DFT results

We ran LDA on Si substituting for As (Si_As) (site 5 of 5) in trigonal Al₄As₅Ga₂P in No. 156 (site fraction 1/15) and found that its calculated max. energy gap near E_F is 0.655 eV and its calculated ε(lowest unoccupied) − ε(highest occupied) is 0.000 eV.
When a 2D sheet of tetragonal CuO₂Pb in No. 99 (2 ML) is calculated with LDA (remark: doubtful), the vacuum work function is 6.05 eV.
We ran LDA on the (311) surface of AuGe2 in Fm-3m (5.6 Å film) and found that its vacuum work function is 4.65 eV.
When M'-YTaO4 in P2/c is calculated with MACE-MPA-0 (machine-learned potential), the average volume per atom is 12.7 Å³ per atom. Experimentally, YTaO4 (P2/c) has a volume of 12.25 Å³/atom (diffraction).
When TaN in I41md is calculated with HSE06, the calculated band gap E_g is 1.04 eV. Experimentally, TaN (ε, hexagonal B35) has a band gap of 0 eV (a metal, no gap).
When Sb substituting for Te in a sheet of InTeI (25% Sb) is calculated with LDA (remark: doubtful), the vacuum work function is 5.83 eV.
When the (001) surface of monoclinic HfO₄Ti in No. 12 (thickness t = 13.1 Å) is calculated with PBE, the calculated band gap E_g is 3.18 eV. In the lab, HfO4Ti (orthorhombic, Pbcn) shows an optical gap of 3.42 eV (film, as deposited, indirect allowed transition, XPS Hf:Ti 0.48:0.52, optical absorption).
When the (11-20) surface of O3-type NaCrS2 in R-3m (7.1 Å film) is calculated with r2SCAN+rVV10, the ionization potential is 4.60 eV.